First-principles data

Mg2Cd2S3Se (Cmmm), neutral S vacancy (next to 2 Cd and 4 Mg), 32-atom cell
functional: DFT-HSE06
calculated max. energy gap near E$_{F}$: 1.422 eV
calculated HOMO-LUMO gap: 1.422 eV

anticotunnite Li$_{2}$O
functional: MN15
calculated max. energy gap near E$_{F}$: 9.312 eV
calculated HOMO-LUMO gap: 9.312 eV
expt.: Li2O (Fm-3m): band gap 8.0 eV (single crystal)

ZnAl$_{2}$GeN$_{4}$ (I-42m, #121), bismuth dopant on a germanium site, 1-in-5 replacement
functional: DFT-HSE06
calculated max. energy gap near E$_{F}$: 1.790 eV
calculated HOMO-LUMO gap: 0.843 eV
total spin moment m$_{s}$ of the cell: 1 Bohr magnetons
highest spin moment of any atom: 0.184 Bohr magnetons

HgZn$_{5}$S$_{3}$Se$_{3}$ (Pm, #6)
functional: HSEsol
calculated max. energy gap near E$_{F}$: 1.956 eV
calculated HOMO-LUMO gap: 1.956 eV

monoclinic Y$_{2}$O$_{3}$, germanium dopant on an oxygen site (site 3 of 5), 1-in-27 replacement
functional: MS0
calculated max. energy gap near E$_{F}$: 1.793 eV
calculated HOMO-LUMO gap: 0.769 eV
expt.: undoped Y2O3 (Ia-3): band gap 5.5 eV

BeZnGe$_{2}$N$_{4}$ (I-4, #82), lead dopant on a germanium site (site 2 of 2), 1-in-10 replacement
functional: PBEsol+D3
calculated max. energy gap near E$_{F}$: 1.834 eV
calculated HOMO-LUMO gap: 1.834 eV

chalcopyrite ZnGeP2 (I-42d)
functional: r2SCANh
calculated max. energy gap near E$_{F}$: 1.995 eV
calculated HOMO-LUMO gap: 1.995 eV
expt.: band gap 2.2 eV (chalcopyrite, 298 K)

MgBeCd$_{2}$Te$_{4}$ (P1, #1), phosphorus dopant on a tellurium site (site 1 of 4), 1-in-16 replacement
functional: WC
calculated max. energy gap near E$_{F}$: 1.252 eV
calculated HOMO-LUMO gap: 0.000 eV

ilmenite-type MgGeO$_{3}$
functional: DFT-HSE06
calculated max. energy gap near E$_{F}$: 5.789 eV
calculated HOMO-LUMO gap: 5.789 eV
expt.: MgGeO3 (Pbca): optical gap 5.68 eV (polycrystal, 295 K, diffuse reflectance)

SrTl$_{2}$SnCl$_{6}$ (R3, #146)
functional: sX-LDA
calculated max. energy gap near E$_{F}$: 3.900 eV
calculated HOMO-LUMO gap: 3.900 eV

LuSi2NbO8 (I-4), neutral Nb vacancy, 48-atom cell
functional: DD-r2SCANH
calculated max. energy gap near E$_{F}$: 1.682 eV
calculated HOMO-LUMO gap: 0.000 eV
total spin moment m$_{s}$ of the cell: 5 Bohr magnetons
highest spin moment of any atom: 0.520 Bohr magnetons

ZnTa$_{2}$O$_{6}$ (P4$_{2}$/mnm, #136), lead dopant on a tantalum site, 1-in-8 replacement
functional: DFT-HSE06
calculated max. energy gap near E$_{F}$: 3.753 eV
calculated HOMO-LUMO gap: 0.000 eV
expt.: undoped ZnTa2O6 (Pbcn): band gap 4.36 eV

Pb2Sn2HgS5 (Cm)
functional: DFT (LDA)
calculated max. energy gap near E$_{F}$: 0.500 eV
calculated HOMO-LUMO gap: 0.500 eV

In2Al3P2As3 (Cm), neutral Al-on-P antisite (next to 4 Al), 30-atom cell
functional: DD-RSH-CAM
remark: doubtful
calculated max. energy gap near E$_{F}$: 0.302 eV
total spin moment m$_{s}$ of the cell: 2 Bohr magnetons

Pb$_{3}$SnS$_{4}$ (Pmn2$_{1}$, #31), nitrogen dopant on a sulfur site (site 2 of 3), 1-in-16 replacement
functional: SCAN
calculated max. energy gap near E$_{F}$: 0.363 eV
calculated HOMO-LUMO gap: 0.000 eV

TeO3 (R-3c), B substituting for Te, 1 in 8
functional: DD-r2SCANH
calculated max. energy gap near E$_{F}$: 2.307 eV
calculated HOMO-LUMO gap: 2.307 eV
total spin moment m$_{s}$ of the cell: 1 Bohr magnetons
highest spin moment of any atom: 0.434 Bohr magnetons
expt.: undoped TeO3 (VF3-type rhombohedral (phase I, beta-TeO3), R-3c): band gap 3.25 eV (powder)

pyrochlore Ca$_{2}$Sb$_{2}$O$_{7}$
functional: HISS
calculated max. energy gap near E$_{F}$: 2.336 eV
calculated HOMO-LUMO gap: 2.336 eV
expt.: Ca2Sb2O7 (Imma): optical gap 4.5 eV (from a Tauc plot, at an unstated temperature, by diffuse reflectance, on a powder)

SnBi4S7 (P-3m1), P substituting for S (site 2 of 4), 1 in 21
functional: DFT-r2SCAN
calculated max. energy gap near E$_{F}$: 0.298 eV
calculated HOMO-LUMO gap: 0.120 eV

In$_{2}$Ga$_{3}$Al$_{3}$P$_{8}$ (Pm, #6)
functional: DFT-r2SCAN
calculated max. energy gap near E$_{F}$: 1.738 eV
calculated HOMO-LUMO gap: 1.738 eV

KCrO2 (P63/mmc), neutral O vacancy, 32-atom cell
functional: HSE12
remark: not the ground state
calculated max. energy gap near E$_{F}$: 2.566 eV
calculated HOMO-LUMO gap: 2.566 eV
total spin moment m$_{s}$ of the cell: 24 Bohr magnetons
highest spin moment of any atom: 2.665 Bohr magnetons

MgSn$_{2}$O$_{3}$ (Pmmn, #59), neutral magnesium-on-tin antisite, periodic cell with 24 atoms
functional: sX-LDA
calculated max. energy gap near E$_{F}$: 1.612 eV
calculated HOMO-LUMO gap: 1.612 eV

Ga$_{6}$NP$_{5}$ (C222, #21), neutral phosphorus self-interstitial, periodic cell with 24 atoms
functional: HISS
calculated max. energy gap near E$_{F}$: 1.403 eV
calculated HOMO-LUMO gap: 1.403 eV
total spin moment m$_{s}$ of the cell: 1 Bohr magnetons
highest spin moment of any atom: 0.152 Bohr magnetons

LiBaBO$_{3}$ (P2$_{1}$/c, #14), lead dopant on a lithium site, 1-in-4 replacement
functional: PBE0-1/3
calculated max. energy gap near E$_{F}$: 2.921 eV
calculated HOMO-LUMO gap: 2.817 eV
total spin moment m$_{s}$ of the cell: 1 Bohr magnetons
highest spin moment of any atom: 0.142 Bohr magnetons

LiBa$_{2}$CuP$_{2}$ (P-6m2, #187), cadmium dopant on a lithium site, 1-in-4 replacement
functional: PBE0
calculated max. energy gap near E$_{F}$: 0.698 eV

Y$_{2}$ScGaN$_{4}$ (C2/m, #12)
functional: DFT-HSE06
calculated max. energy gap near E$_{F}$: 1.603 eV
calculated HOMO-LUMO gap: 1.603 eV

K2NaRhH6 (P-3m1), neutral H vacancy, 30-atom cell
functional: MS-PBEl
calculated max. energy gap near E$_{F}$: 1.408 eV
calculated HOMO-LUMO gap: 0.994 eV

CrAlF$_{6}$ (P-31c, #163)
functional: B3LYP
calculated max. energy gap near E$_{F}$: 5.659 eV
calculated HOMO-LUMO gap: 5.659 eV
highest spin moment of any atom: 2.574 Bohr magnetons

K$_{2}$PbSn$_{2}$Se$_{4}$ (C2/m, #12)
functional: PBE0
calculated max. energy gap near E$_{F}$: 1.713 eV
calculated HOMO-LUMO gap: 1.713 eV

BaSrCdAs$_{2}$ (Cmc2$_{1}$, #36)
functional: DFT-HSE06
calculated max. energy gap near E$_{F}$: 1.270 eV
calculated HOMO-LUMO gap: 1.270 eV

CdInSbTe (R3m), As substituting for Sb, 1 in 7
functional: DFT-HSE06
calculated max. energy gap near E$_{F}$: 0.668 eV
calculated HOMO-LUMO gap: 0.668 eV

SrCaMo2O8 (I-4m2)
functional: DFT-HSE06
calculated max. energy gap near E$_{F}$: 5.503 eV
calculated HOMO-LUMO gap: 5.503 eV

CdZn$_{7}$O$_{8}$ (Pmm2, #25)
functional: optB86b-vdW
calculated max. energy gap near E$_{F}$: 0.478 eV
calculated HOMO-LUMO gap: 0.478 eV